Computed values

cesium neptunium fluoride Cs2NpF7 (space group C2/c, no. 15) | r2SCAN+U | V/N: 18.6 Å3/atom
thallium cobalt protactinium selenide TlCoPaSe3 (space group Cmcm, no. 63) | r2SCAN+rVV10 | V/N: 25.2 Å3/atom
barium tantalum sulfide BaTaS3 (space group Pnma, no. 62) | DFT-r2SCAN | V/N: 22.9 Å3/atom; vs observed: BaTaS3 (P63/mmc): volume = 23.31 Å³/atom (diffraction)
La3IrAl3Sn2 (space group P-62m) | DFT-r2SCAN | V/N: 24.8 Å3/atom
CsPbTmBr6 (space group P312) | r2SCAN+rVV10 | V/N: 41.1 Å3/atom
Li2CeAcSe4 (space group P2/m) | r2SCAN+rVV10 | V/N: 26.3 Å3/atom
yttrium tantalum silicide YTa2Si2 (space group I4/mmm, no. 139) | DFT-r2SCAN | V/N: 18.7 Å3/atom
barium lanthanum neptunium sulfide Ba2LaNpS6 (space group P2_1/c, no. 14) | r2SCAN+rVV10 | V/N: 28.6 Å3/atom
strontium calcium platinum boride Sr2CaPt7B2 (space group R-3m, no. 166) | DFT-r2SCAN | V/N: 17.1 Å3/atom
potassium lithium mercury fluoride KLiHg2F8 (space group P-1, no. 2) | DFT-r2SCAN | V/N: 15.0 Å3/atom
KPu2F8 (space group C2/m) | r2SCAN+U | V/N: 15.1 Å3/atom
Ti-Ir-Pt compound Ti6Ir5Pt (space group C2/m, no. 12) | DFT-r2SCAN | V/N: 14.9 Å3/atom
Er-Ni-Au compound ErNi4Au (space group F-43m, no. 216) | DFT-r2SCAN | V/N: 13.6 Å3/atom
silver bismuth fluoride Ag7BiF12 (space group R-3, no. 148) | DFT-r2SCAN | V/N: 15.5 Å3/atom
niobium rhodium antimonide NbRhSb (space group F-43m, no. 216) | DFT-r2SCAN | V/N: 19.8 Å3/atom
Cr2Mn2Fe2GeSi (space group P-4m2, no. 115) | DFT-r2SCAN | V/N: 13.0 Å3/atom